Within HSE06, FeZn3Te4 (space group #111) is found to have a maximum local spin moment of 3.631 μ_B.
Within r²SCAN+rVV10, AgNi2AlO4 (space group I-42m) (on the lattice of AgZn2AlO4) is found to have a maximum local spin moment of 1.596 μ_B.
Within PBEsol, dinickel orthosilicate spinel (biaxially strained by +1.6% in the (110) plane) is found to have a maximum local spin moment of 1.581 μ_B, an energy difference ΔE with respect to the unstrained lattice of 5.014 meV atom⁻¹ and a mean in-plane normal stress in the tension-positive convention of 5.398 GPa. Measurements on unstrained Ni2SiO4 (Pnma) find an ordered moment of 2.03 μB (for Ni, 2 K, neutron powder diffraction).
AcCuTeO6 (space group P312) (+3.6% shear strain between [11-20] and [0001]) was studied in PBEsol+SOC, where its maximum local spin moment equals 0.888 μ_B and its largest magnitude of the atomic orbital moment μL equals 0.080 μ_B.
Zn5NiO6 (space group #12) was studied in HSE06, where its maximum local spin moment equals 1.733 μ_B.
InGaAlVAs4 (space group #6) was studied in optB86b-vdW, where its maximum local spin moment equals 1.829 μ_B.
Within LDA, beta-titanium(III) bromide (P = 3 GPa) is found to have a maximum local spin moment of 0.000 μ_B.
Bi2CuO4 (space group P4/ncc) was studied in HISS (remark: not the ground state), where its maximum local spin moment equals 0.744 μ_B. Experimentally, Bi2CuO4 (P4/ncc) has an ordered moment of 0.85 μB (for Cu, by neutron diffraction).
Within PBEsol, K2MnCl4Br2 (space group I4/mmm) (-1.2% biaxial strain in the (001) plane) is found to have a maximum local spin moment of 2.815 μ_B, an energy difference ΔE with respect to the unstrained lattice of 0.538 meV atom⁻¹ and a mean in-plane normal stress in the tension-positive convention of -0.285 GPa.
MoVTe4 (space group P-6m2) was studied in B3LYP, where its maximum local spin moment equals 1.311 μ_B.
CoFCl (space group #11) was studied in r²SCAN, where its maximum local spin moment equals 2.632 μ_B.
TaV2MoO6 (space group #146) (P = 7.5 GPa) was studied in optB88-vdW+U (remark: doubtful), where its maximum local spin moment equals 2.507 μ_B.